DFT results

MACE-MPA-0+D3(BJ) (machine-learned potential) run on CsTlO₂ [R-3m] (remark: without LO-TO splitting) finished: maximum zone-center phonon frequency (no LO-TO splitting) = 380 cm⁻¹
DFT-r2SCAN run on RbAlS₂ (110) [Ama2], film thickness 5.2 Å finished: VBM depth below vacuum = 5.3 eV
DFT-PBEsol run on RbNaMgO₂ (001) [C2/c], film thickness 9.3 Å finished: calculated band gap = 1.7 eV
r2SCAN+rVV10+SOC run on Ba₂PtCuSb₂ [P-6m2] (remark: doubtful) finished: mean density of states in a window of roughly ±0.4 eV centred on E_F = 0.359 states/eV per atom
DFT (LDA) run on Ca₂RhPt₃Si₄ [P-4m2], neutral vacancy on the Pt sublattice (4-fold site), 40 atoms per supercell, pure elements as reference (remark: doubtful: it includes the strain energy of another functional's geometry) finished: defect formation enthalpy ΔH_f = 3.0 eV
DFT-r2SCAN run on ZrV₄Mo [F-43m], neutral vacancy on the Zr sublattice, calculated in a cell of 24 atoms finished: greatest distance moved by any host atom = 0.128 Å
DFT-HSE06 run on Ra₂PdO₃ (001) [Immm], film thickness 20.2 Å finished: calculated band gap = 1.5 eV
DFT-HSE06 run on PbSe₂ [Pa-3], Te at the Se position, 1 out of 16 finished: calculated largest gap near E_F = 0.989 eV, calculated HOMO-LUMO gap = 0.989 eV
DFT-PBEsol run on KAsSeO₆ (11-20) [P312], film thickness 9.7 Å finished: calculated band gap = 2.1 eV
r2SCAN+rVV10 run on Sc₅PdNi₄ (110) [P4/mmm], film thickness 8.9 Å finished: calculated band gap = 0.0 eV
HSEsol run on Pt₂Pd₈Bi (100) [C2/m], film thickness 20.7 Å (remark: doubtful: it includes the strain energy of another functional's geometry) finished: surface energy γ = 2.1 J m⁻²
DFT-PBEsol run on Sc10Sn3Sb3 [P31m], In substituting for Sb, 1 in 9 finished: substitutional energy = 1.3 eV
DFT-r2SCAN run on Sc₃Zr₂Co₂ (001) [C2/m], film thickness 7.4 Å finished: mean density of states in a window of roughly ±0.2 eV centred on E_F = 1.187 states/eV per atom
PET-OMAD-S (machine-learned potential) run on Ta₂RuPt [I4/mmm], neutral vacancy on the Ta sublattice, 32 atoms per supercell, pure elements as reference finished: defect formation enthalpy ΔH_f = 2.5 eV
DFT-r2SCAN run on WB [C2/c], F at the B position, 1 out of 14 finished: a = 3.166 Å, unit-cell parameter b = 8.535 Å, c lattice constant = 3.126 Å, average nearest-neighbor distance at the 2-coordinate dopant site = 2.175 Å, change in cell volume per atom = 2.059 %
DFT-PBEsol run on Sc₂IrAl [P4/mmm] finished: ΔH_f = -0.8 eV atom⁻¹
DFT-r2SCAN run on Ba₃Pd₇In₂, slab cut parallel to the (100) plane, film thickness ~14 Å, plane indexed on the ordered lattice, Ga replacing the outermost In atoms (remark: doubtful: a label or description may not fit the structure that was computed) finished: mean density of states in a window of roughly ±0.2 eV centred on E_F = 0.439 states/eV per atom
DFT-r2SCAN run on Y₆TaO₁₂ [R-3], S at the O position (next to 4 Y), 8.33% S-doped finished: a = 9.910 Å, c lattice constant = 9.363 Å, change in cell volume per atom = 5.078 %
optB88-vdW run on ZrSnSe₄ [Pmn2₁], free-standing 2D crystal, 2L finished: mean density of states in a window of roughly ±0.2 eV centred on E_F = 0.312 states/eV per atom
PET-OMat-S (machine-learned potential) run on Nb₅Te [Cmmm] finished: ΔH_f = 0.0 eV atom⁻¹
HSEsol run on Mn₃Ni₂ (001) [P4/mmm], film thickness 7.6 Å finished: mean density of states in a window of roughly ±0.2 eV centred on E_F = 0.384 states/eV per atom, spin polarization near E_F = -36.54 %, highest spin moment of any atom = 4.008 μ_B
BEEF-vdW run on YZr₂N₃ [P-3m1] (remark: doubtful: it includes the strain energy of another functional's geometry) finished: ΔH_f = -1.7 eV atom⁻¹
HSE12s run on Rh₂ZnGe (110) [Fm-3m], film thickness 10.6 Å finished: mean density of states in a window of roughly ±0.2 eV centred on E_F = 0.276 states/eV per atom
DFT-HSE06 run on FePd₅, slab cut parallel to the (010) plane, thickness of about 11 Å, with substitution of the outermost Pd by Ni finished: calculated band gap = 0.0 eV
DFT-r2SCAN run on TaPd2Cu [P4/mmm], (110) surface, 6.0 Å film finished: vacuum work function = 4.6 eV
LDA (VWN) run on ZrBi (101) [P4/nmm], film thickness 13.4 Å finished: mean density of states in a window of roughly ±0.2 eV centred on E_F = 0.697 states/eV per atom
mBEEF run on SnSi [Cm] (remark: doubtful: the gap is so narrow that the bands may be crossed or inverted) finished: calculated band gap = 0.1 eV
DFT-r2SCAN run on Pb4SnSe5 [C2/m], (100) surface, 18.6 Å film finished: VBM depth below vacuum = 4.4 eV
PET-OMAD-S (machine-learned potential) run on KZrSe₂F [P2₁/m], I at the Se position (5-fold site), 1 out of 16 finished: substitutional energy = 0.1 eV
DFT-HSE06 run on LaZnIn [P31m], Ga at the Zn position (next to 3 In and 6 La), 1 out of 9 finished: mean density of states in a window of roughly ±0.4 eV centred on E_F = 0.516 states/eV per atom
DD-r2SCANH run on wolframite-type ScNbO₄ [P2/c], Ta at the Sc position, 1 out of 4 finished: calculated largest gap near E_F = 3.282 eV, calculated HOMO-LUMO gap = 2.030 eV, total magnetic moment per cell = 2 μ_B, highest spin moment of any atom = 0.541 μ_B [experiment: ScNbO4 (P2/c): optical gap = 4.8 eV (from a fit with excitons, not a Tauc plot, at room temperature, by diffuse reflectance, on a powder)]
DFT-PBEsol run on Sc₄PdZnGa₂ [R-3m] finished: lowest ω_opt(Γ) (< 0 if imaginary) = 47.53 cm⁻¹